r2SCAN predicts that TaY2As3O (Immm) has a D_calc of 6.697 g/cm³, a mean nearest-neighbor separation of 2.468 angstrom, a lattice constant a of 3.906 angstrom, a lattice parameter b of 4.912 angstrom, a length of lattice vector c of 15.49 angstrom and an avg. NN distance at the As site (2 neighbors) of 2.638 angstrom.
PBEsol predicts that In3Pd2Ni (P3m1) has a D_calc of 9.541 g/cm³, a mean nearest-neighbor separation of 2.653 angstrom, a lattice constant a of 3.159 angstrom, a length of lattice vector c of 12.41 angstrom and an avg. NN distance at the Pd site (12 neighbors) of 2.930 angstrom.
r2SCAN gives Sn3Ni2La9 (P-3m1) a D_calc of 6.594 g/cm³, a mean nearest-neighbor separation of 2.882 angstrom, a lattice constant a of 7.424 angstrom, a length of lattice vector c of 9.094 angstrom and an avg. NN distance at the Ni site (6 neighbors) of 2.673 angstrom.
r2SCAN predicts that Ru3Nb2 (I4/mmm) has a D_calc of 10.37 g/cm³, a mean nearest-neighbor separation of 2.629 angstrom, a lattice constant a of 3.181 angstrom, a length of lattice vector c of 15.47 angstrom and an avg. NN distance at the Nb site (8 neighbors) of 2.688 angstrom.
r2SCAN predicts that AlLi3La2Ge4 (P-4m2) has a D_calc of 5.270 g/cm³, a mean nearest-neighbor separation of 2.669 angstrom, a lattice constant a of 4.243 angstrom, a length of lattice vector c of 10.78 angstrom and a mean distance between the Ge site and its first-shell neighbors of 2.563 angstrom.
r2SCAN predicts that Cd4S2SeTe (P-4m2) has a D_calc of 5.234 g/cm³, a mean nearest-neighbor separation of 2.613 angstrom, a lattice constant a of 4.339 angstrom, a length of lattice vector c of 12.14 angstrom and an avg. NN distance at the Cd site (4 neighbors) of 2.650 angstrom.
r2SCAN gives Ga2Hf5B3 (R-3m) a D_calc of 10.56 g/cm³, a mean nearest-neighbor separation of 2.468 angstrom, a lattice constant a of 3.366 angstrom, a length of lattice vector c of 51.17 angstrom and an avg. NN distance at the B site (6 neighbors) of 2.363 angstrom.
PBEsol predicts that PtMn7 (P4/mmm) (remark: not the ground state; doubtful) has a D_calc of 10.54 g/cm³, a mean nearest-neighbor separation of 2.473 angstrom, a lattice constant a of 3.600 angstrom, a length of lattice vector c of 7.050 angstrom and a mean distance between the Mn site and its first-shell neighbors of 2.610 angstrom.
r2SCAN+rVV10 gives W2TaSe4Te2 (P3m1) a D_calc of 8.899 g/cm³, a mean nearest-neighbor separation of 2.624 angstrom, a lattice constant a of 3.377 angstrom, a length of lattice vector c of 21.15 angstrom and an avg. NN distance at the Ta site (6 neighbors) of 2.776 angstrom.
PBEsol gives orthorhombic lanthanum orthotantalate a D_calc of 7.875 g/cm³, a mean nearest-neighbor separation of 2.018 angstrom, a lattice constant a of 3.941 angstrom, a lattice parameter b of 14.66 angstrom, a length of lattice vector c of 5.602 angstrom and a shortest interatomic distance involving Ta of 1.902 angstrom. Experimentally, it has a = 3.948, b = 14.688, c = 5.679 Å (diffraction, on the paper's own axes).
HSE06 gives SrPdH6 (R-3m) a D_calc of 3.999 g/cm³, a mean nearest-neighbor separation of 1.746 angstrom, a lattice constant a of 4.832 angstrom, a length of lattice vector c of 12.33 angstrom and an avg. NN distance at the Pd site (6 neighbors) of 1.613 angstrom.
PBEsol gives AgCuNi5Ir (Immm) a D_calc of 11.59 g/cm³, a mean nearest-neighbor separation of 2.541 angstrom, a lattice constant a of 5.082 angstrom, a lattice parameter b of 5.222 angstrom, a length of lattice vector c of 7.099 angstrom and an avg. NN distance at the Ag site (12 neighbors) of 2.554 angstrom.